KHgAs in P6_3/mmc; r2SCAN+rVV10; volume 29.0 Å³ per atom [lab value: volume 29.24 Å³/atom (diffraction)]
MnNb6O4 in P4/mmm; DFT (PBEsol); volume 13.0 Å³ per atom
Mn12As3PTe6 in Cm; r2SCAN+rVV10; volume 24.0 Å³ per atom
Ba2NiIrO6 in Fm-3m; r2SCAN+U; volume 13.1 Å³ per atom
La2TiO5 in Cmc2_1; DFT (r2SCAN); volume 15.6 Å³ per atom [lab value: La2TiO5 (Pnma): volume 15.46 Å³/atom (293 K, diffraction)]
Fe2Pd4SeS3 in Cm; DFT (r2SCAN); volume 15.4 Å³ per atom
Sc4As2S3 in C2/m; r2SCAN+rVV10; volume 20.8 Å³ per atom
Sr2HgPb in P4/mmm; DFT (r2SCAN); volume 33.1 Å³ per atom
Ni5S8 in R-3m; r2SCAN+rVV10; volume 15.2 Å³ per atom
germanium-II; DFT (r2SCAN); volume 18.7 Å³ per atom [lab value: Ge (Fd-3m): volume 22.63 Å³/atom (diffraction)]
nickel nitride (Ni3N) in P6_322; DFT (r2SCAN); volume 9.6 Å³ per atom
Mo4Ni3Si5 in Amm2; DFT (r2SCAN); volume 12.3 Å³ per atom
yttrium oxytelluride (Y2O2Te) in P6_3/mmc; r2SCAN+rVV10; volume 18.8 Å³ per atom
MgZnO2 in P3m1; DFT (r2SCAN); volume 11.8 Å³ per atom
GaCrMoTe4 in P3; r2SCAN+rVV10; volume 27.8 Å³ per atom
Gd2IrO5 in P4/ncc; DFT (r2SCAN); volume 12.9 Å³ per atom
Cu2Zn3O4 in P1; DFT (r2SCAN); volume 12.2 Å³ per atom
AcPtBi in P6_3/mmc; DFT (r2SCAN); volume 28.7 Å³ per atom
Mg2GeO4 in Cmmm, no spin; r2SCAN+U; volume 10.4 Å³ per atom [lab value: Mg2GeO4 (Fd-3m): volume 10.01 Å³/atom (diffraction)]
Ba2Zn2Be2Mn2As2Te5 in I-4m2; r2SCAN+rVV10; volume 26.0 Å³ per atom
OsRe3O8 in Immm; DFT (r2SCAN); volume 10.8 Å³ per atom
B5AsN4 in P1; r2SCAN+rVV10; volume 9.8 Å³ per atom
Ir2FeGa in P4/mcc; DFT (r2SCAN); volume 13.6 Å³ per atom
Gd4MgMnCr2O12 in P-1; r2SCAN+U; volume 11.2 Å³ per atom
Sr11Ru10O33 in P-1; DFT (r2SCAN); volume 12.4 Å³ per atom
CrSnF7 in P21; r2SCAN+U+rVV10; volume 12.9 Å³ per atom
Mo2MnB2 in P4/mbm; DFT (r2SCAN); volume 10.7 Å³ per atom
AlSn3Sb3 in P6_3/mmc; r2SCAN+rVV10; volume 29.3 Å³ per atom
Na3CdBiO in Cmcm; r2SCAN+rVV10; volume 21.7 Å³ per atom
Tm2GeTe4 in P2/c; r2SCAN+rVV10; volume 31.4 Å³ per atom
Zn2Al5P9 in I-4m2; DFT (r2SCAN); volume 20.0 Å³ per atom
Cr2WSe5 in C2/m; r2SCAN+rVV10; volume 20.7 Å³ per atom